Simulation summary

GGA-PBEsol run on AcGaF6 (R-3m), at 12 GPa finished: volume = 11.6 Å³ per atom
optB88-vdW run on trigonal Lu3TeS2 (P-3m1) (remark: doubtful: it includes the strain energy of another functional's geometry) finished: formation energy = -1.80 eV per atom
PET-OMAD-S (machine-learned potential) run on TaWSi2C4 (P3m1) finished: volume = 11.8 Å³ per atom
HSE06+D3(BJ) run on triclinic NbS2F2 (P-1) finished: bulk modulus = 47 GPa
r²SCAN run on BaIrF6 (R-3m), +1.5% biaxial strain in the (11-20) plane finished: volume = 14.9 Å³ per atom [experimental value: unstrained BaIrF6 (R-3): volume 14.38 Å³/atom (293 K, diffraction)]
GGA-PBEsol run on rhombohedral RbIrS2 (R-3m) finished: mean electron effective mass = 0.35 electron masses
MACE-MPA-0 (machine-learned potential) run on Zr6ScGa2O3 (C2/m) (remark: without LO-TO splitting) finished: highest zone-center phonon frequency = 390 cm⁻¹
GGA-PBEsol run on trigonal ZrSi2C3 (P3m1) finished: formation energy = -0.08 eV per atom